Simulation summary

r2SCAN+U gives Ca3FeRhO6 (R-3c) a θCW of -6.7 K. Experiment gives it a Curie-Weiss temperature of -20 K (for Fe, by magnetic susceptibility, on a polycrystal).

r2SCAN+U gives hureaulite (Mn5(HPO4)2(PO4)2·4H2O) a θCW of -20 K.

r2SCAN+rVV10 gives C10H14MnN4O8 (P-1) a θCW of -0.60 K.

r2SCAN+rVV10 predicts that K2IrBr4F2 (C2/m) has a θCW of -59 K.

r2SCAN+U gives Li3Co3(PO4)4 (P1) a θCW of -61 K.

r2SCAN+rVV10 gives Cs2RuBr2F4 (Fmmm) a θCW of -13 K.

r2SCAN+U predicts that hexagonal LiMnBO3 has a θCW of -64 K.

r2SCAN+U predicts that CoSnF6 (R-3) has a θCW of -6.3 K.

r2SCAN+rVV10 predicts that C20H16Br2CuN8S2 (P-1) has a θCW of -0.87 K.

r2SCAN predicts that Ti3NiPt2GaAl2 (Amm2) has a θCW of 84 K.

r2SCAN+U+rVV10 gives CrF3 (C2/m) a θCW of 47 K. In the lab, CrF3 (R-3c) shows a Curie-Weiss temperature of -124 K.

r2SCAN+U predicts that CaAcMo2O8 (I-4) has a θCW of 1.2 K.

r2SCAN+U+rVV10 predicts that Rb3Mo2Cl9 (P63/mmc) has a θCW of -366 K.

r2SCAN+U gives Zn3Mn2Ta4O16 (P1) a θCW of -35 K.

r2SCAN predicts that PaVSiO6 (P312) has a θCW of -32 K.

r2SCAN predicts that Cr2VSe4 (C2/m) has a θCW of 122 K.

r2SCAN+U gives Mg3FeO4 (P21/m) a θCW of -62 K.

r2SCAN predicts that Y2RuGe2 (C2/m) has a θCW of 33 K.

r2SCAN gives CaScFe2Si2C (Cm) a θCW of -865 K.

r2SCAN+U predicts that AcMo(BO3)2 (R-3) has a θCW of 11 K.

r2SCAN predicts that CuPdRh2O6 (Cmmm) has a θCW of 142 K.

r2SCAN predicts that MnAl5 (P6322) has a θCW of -852 K.

r2SCAN gives ZrSb (Cmcm) a θCW of 15 K.

r2SCAN+U gives RbK2CrO4 (Fmm2) a θCW of -2.9 K.